Compound	Symmetry	Case	expt.	Theory	Remark	Result
BiTlF6	R-3	+1.2% biaxial strain in the (10-10) plane	-	PBEsol	without LO-TO splitting	highest zone-center phonon frequency 503 cm-1
gold cadmium iodide Au2CdI4	No. 111	-	-	PBEsol	-	volume 35 Å³/atom
ZnPb5Se6	C2/m	-	-	LDA	doubtful: it includes the strain energy of another functional's geometry	formation energy -0.5 eV/atom
zirconium germanate (ZrGeO4)	No. 65	at 4 GPa	-	r2SCAN0	-	theoretical smallest direct gap 4.351 eV
2H-tungsten disulphide	No. 194	under uniaxial strain of +2.25% in the [11-20] direction	unstrained WS2 (P63/mmc): thermal conductivity = 53 W/(m K) (bilayer), thermal conductivity = 124 W/(m K) (in the basal plane, 295 K)	rev-vdW-DF2	-	lowest optical phonon at the zone centre (negative if imaginary) 24.94 cm⁻¹; mean lattice thermal conductivity at 300 K 115.2 W/(m K); lattice thermal conductivity across the c axis at 300 K 171.3 W/(m K); mean lattice thermal conductivity at 300 K with a single isotope of each element 155.8 W/(m K)
ordered WNbGe1.5Si2.5	No. 99	-	-	SevenNet-l3i5 (machine-learned potential)	without LO-TO splitting	highest zone-center phonon frequency 433 cm-1
hafnium molybdenum tungsten nitride Hf3Mo2WN6	No. 155	-	-	PET-MAD-S 1.6 (machine-learned potential)	-	highest zone-centre vibration of the computed cell 540.0 cm⁻¹
zinc chromium fluoride ZnCrF6	No. 148	under uniaxial strain of +2.4% in the [0001] direction	-	LDA+U	doubtful: the cell isn't fully relaxed	net magnetic moment 0.2 μB/atom
Y3LuO8	Cm	-	-	r2SCAN	doubtful	mean electron effective mass 1.34 m_e
barium silver antimonide Ba2AgSb	No. 160	-	-	SCAN	-	volume 44 Å³/atom
cubic spinel cadmium indate	-	-	-	PBEsol+D3(BJ)	-	lowest optical phonon at the zone centre (negative if imaginary) 75.57 cm⁻¹
intermetallic Nb2TiMo	No. 35	lattice parameters set to Nb2WMo values	-	HSE06	-	theoretical band gap 0.0 eV
Nb2Pt	I4/mcm	-1.6% biaxial strain in the (001) plane	-	MS-PBEl	-	volume 17 Å³/atom
intermetallic Ti2ZrMo2	No. 166	-	-	MACE-MPA-0 (machine-learned potential)	-	lowest optical phonon at the zone centre (negative if imaginary) 137.6 cm⁻¹
magnesium metastannate (MgSnO3)	No. 62	-	-	DD-r2SCANH	-	theoretical smallest direct gap 5.314 eV
ErSF	P4/nmm	-	-	PBEsol+U	not the ground state	largest spin moment on one atom 2.955 μB
silver copper scandium sulfide AgCuSc2S4	No. 121	-	-	PBEsol	-	formation energy -1.2 eV/atom
PbSe2	Pa-3	+2.4% biaxial strain in the (111) plane	-	HSE06	-	volume 32 Å³/atom
ordered In0.6Ga0.2Al0.2As0.4Sb0.6	No. 8	-	-	HSE06	-	mean electron effective mass 0.04 m_e
Cs2SeF2Br2Cl2	No. 69	-	-	r2SCAN+D3(BJ)-ATM	-	static dielectric constant 7
ordered CsK0.5Rb0.5AuP	No. 6	-	-	r2SCAN+D3(BJ)-ATM	-	hole mass (harmonic mean over directions) 1.399 m_e; highest zone-centre vibration of the computed cell 309.4 cm⁻¹; energy of mixing from CsRbAuP and CsKAuP in the P21/m structure 1.505 meV/atom
ordered Hf0.75Ti0.25O2	No. 12	biaxial ε_∥ = -1.6%, (001) plane	-	r2SCAN	-	longest distance from O to its first shell of neighbours 2.090 Å; strain normal to the (001) plane 1.929 %
Cs2AcLaSe4	P2/m	-	-	PBEsol	-	theoretical band gap 2.2 eV
nickel germanide Ni7Ge	No. 225	-	-	HSE12	-	density of states within about 0.2 eV of the Fermi level 0.371 states/eV per atom; spin polarisation near the Fermi level -45.16 %; largest spin moment on one atom 0.940 μB